Simulation summary

- orthorhombic Rb2CuCl2Br2(001) slab (space group Cmce, no. 64), 3.6 Å slab: LDA calculated band gap 0.86 eV [observed: bulk Rb2CuCl2Br2 (Cmce): optical gap = 1.88 eV (powder, called the band gap by the source)]
- triclinic Pd2Au8Al (space group P-1, no. 2), neutral vacant Au site (site 4 of 4), periodic cell with 33 atoms: r2SCAN DOS within ~0.4 eV of E_F 0.343 states/eV per atom
- trigonal W2CrS4Se2 (space group P3m1, no. 156), neutral Se antisite on the W site (site 2 of 2), periodic cell with 36 atoms: PBEsol+DMFT max. long-lived d moment (PM state) 0.105 μ_B, max. d-shell μ_inst 2.055 μ_B
- tetragonal LaVO4 (space group I41/amd), Na substituting for La, 1 in 6: PBEsol cell length a 7.419 Å, length of lattice vector c 6.509 Å, average nearest-neighbor distance at the 8-coordinate dopant site 2.547 Å, atomic volume change ΔΩ/Ω_0 -0.023 %